HSE06 gives a nitrogen-for-oxygen substitution (N_O) in pyrite-type iridium oxide (1 in every 16 substituted) a D(E) averaged from about 0.4 eV below to about 0.4 eV above E_F of 0.465 states/eV per atom. HSE06 predicts that InMgCa (001) [#62] (4.4 Å thick film) has a D(E) averaged from about 0.2 eV below to about 0.2 eV above E_F of 0.908 states/eV per atom. vdW-DF-cx gives PdRh₇ [#225] a D(E) averaged from about 0.4 eV below to about 0.4 eV above E_F of 1.559 states/eV per atom. r2SCAN+D3(BJ) predicts that a neutral vacant selenium site (Va_Se) (site 3 of 9) in V₄MoSSe₉ [#160] (45-atom supercell, referenced to the pure elements) (remark: doubtful: it includes the strain energy of another functional's geometry) has a formation enthalpy of 1.21 eV. SevenNet-0 (machine-learned potential) predicts that a neutral vacant tin site (Va_Sn) (site 3 of 3) in Sn₆Nb₆Sr [#191] (26-atom supercell, referenced to the pure elements) has a formation enthalpy of 2.59 eV. SevenNet-0 (machine-learned potential) gives Cu substituting for Mg in MgCd3S4 [P3m1] (1 in 4) a substitution energy E_sub of 2.98 eV. rMS-RPBEl gives Mo substituting for Nb (site 3 of 3) in Nb3WV2C6 [Pm] (1 in 6) (remark: doubtful: it includes the strain energy of another functional's geometry) a substitution energy E_sub of 1.49 eV. r2SCAN+D3(BJ)-ATM gives the (010) surface of MgRhSi2 [Cmcm] (17.9 Å film) a surface energy per unit area of 1.40 J/m^2. HSE06 gives the (11-20) surface of RuCo3 [P-6m2] (7.7 Å film) a D(E) averaged from about 0.2 eV below to about 0.2 eV above E_F of 0.338 states/eV per atom, a spin polarization near the Fermi level of -25.91 % and a highest spin magnetic moment among all atomic sites of 2.143 μ_B. PBEsol predicts that CuZr₆Te₂ [#189] (remark: without LO-TO splitting) has a highest optical phonon frequency at Γ of 230 1/cm. MACE-MPA-0 (machine-learned potential) predicts that SnZrHf₂O₈ [#111] has a v_t (polycrystal) of 2.227 km s⁻¹ and an elastic-constant Debye temperature T_D of 333.7 K. r2SCAN predicts that Hg substituting for Ga in Ti3Pt2Ga [P4/mmm] (1 in 4) has a D(E) averaged from about 0.4 eV below to about 0.4 eV above E_F of 0.920 states/eV per atom. r2SCAN gives rubidium pentafluoroantimonate (001) [#63] (13.6 Å thick film) an IP of 6.38 eV. r2SCAN predicts that the (110) surface of Sc5FeZn4 [P4/mmm] (6.8 Å film) has a magnetic moment of 0.00 μB per atom. vdW-DF3-opt1 predicts that Ga substituting for Pt (site 2 of 3) in Sr2Pt4NiGe3 [P-4m2] (25% Ga) has a D(E) averaged from about 0.4 eV below to about 0.4 eV above E_F of 0.670 states/eV per atom. r2SCAN+D3(BJ) predicts that SnSi₃CGe₃ [#25] (remark: doubtful: it includes the strain energy of another functional's geometry) has a ΔE_f of 0.26 eV/atom. WC predicts that the (110) surface of FeNi5 [P4/mmm] (6.9 Å film) has a D(E) averaged from about 0.2 eV below to about 0.2 eV above E_F of 1.406 states/eV per atom, a spin polarization near the Fermi level of -76.27 % and a highest spin magnetic moment among all atomic sites of 3.022 μ_B. r2SCAN gives HfCrAl4 [Pmma] a mean atomic volume of 16.5 Å³ per atom. AM05 gives Hg₄S₃Se [#31] (remark: doubtful: it includes the strain energy of another functional's geometry) a ΔE_f of -0.16 eV/atom. r2SCAN gives a phosphorus-for-oxygen substitution (P_O) in In₂BaO₄ [#141] (1 in every 16 substituted) a lattice parameter along the a axis of 6.851 angstrom, a length of lattice vector c of 9.805 angstrom, an avg. dopant–NN distance (4 neighbors) of 2.693 angstrom and a relative variation of the volume per atom of 1.875 %. HSE06 predicts that a neutral vacant zirconium site (Va_Zr) (8-fold site) in Fe₂RuZr₃ [#123] (24-atom supercell, referenced to the pure elements) (remark: doubtful: it includes the strain energy of another functional's geometry) has a formation enthalpy of 1.48 eV. HISS predicts that the (100) surface of Pt4Zn3Ga [I4/mmm] (6.0 Å film) (remark: doubtful: it includes the strain energy of another functional's geometry) has a surface energy per unit area of 1.72 J/m^2. HSE06 gives Mn₂W [#194] (remark: doubtful: the cells may differ in a second way, such as a distortion that only some of them made, so their differences needn't come from the stated change) a D(E) averaged from about 0.4 eV below to about 0.4 eV above E_F of 0.724 states/eV per atom. Measurements on Ni3Fe (Pm-3m) find a saturation moment per atom of 1.2 μB (Cu3Au type, ordered, approximate). r2SCAN predicts that L12 Ni₃Fe has a magnetic moment of 1.31 μB per atom. r2SCAN gives Pt₂Mo (110) [#71] (11.3 Å thick film) a work function of 5.29 eV. Measurements on SrTiO3 (Pm-3m) find a volume of 11.91 Å³/atom (diffraction). rigid-ion Morse (force field) gives SrTiO3 [Amm2] (remark: doubtful) a mean atomic volume of 12.1 Å³ per atom. PBEsol predicts that SnNi₄Pd₄Ge₃ [#42] has a D(E) averaged from about 0.4 eV below to about 0.4 eV above E_F of 0.263 states/eV per atom, a polycrystalline shear modulus in the Voigt-Reuss-Hill approximation of 42.27 GPa, a VRH-averaged elastic modulus E of 117.4 GPa, a frequency of the highest optical mode at Γ in the computed cell of 299.0 1/cm, a PdNiSn–PdNiGe mixing energy (P21/m endmembers as reference) of 26.82 meV per atom and a VRH Poisson's ratio of 0.389. rVV10 predicts that a magnesium-for-gallium substitution (Mg_Ga) (site 1 of 2) in 3R-gallium selenide (1 in every 14 substituted) has a substitution energy E_sub of -0.17 eV. PET-OMat-S (machine-learned potential) predicts that CoRhRuMo [#25] has a MoRu₂Co–MoRh₂Co mixing energy (Pmm2 endmembers as reference) of -7.389 meV per atom. PBEsol predicts that the (010) surface of InAlPSb [Cc] (12.7 Å film) has a surface energy per unit area of 0.63 J/m^2. PBEsol predicts that the (110) surface of Nb5V [C2/m] (6.1 Å film) has a surface energy per unit area of 2.68 J/m^2. r2SCAN predicts that Se substituting for O in MgHOF [Pnma] (1 in 8) has a substitution energy E_sub of 5.32 eV.